First-principles data

Rh$_4$Si$_5$ (P2$_1$/m) by revTPSS => calculated band gap 0.00 eV
Ba$_3$Lu$_4$O$_9$ (R32) by r2SCAN meta-GGA => calculated band gap 3.60 eV [experiment: Ba3Lu4O9 (R3): band gap = 5.64 eV (powder, diffuse reflectance)]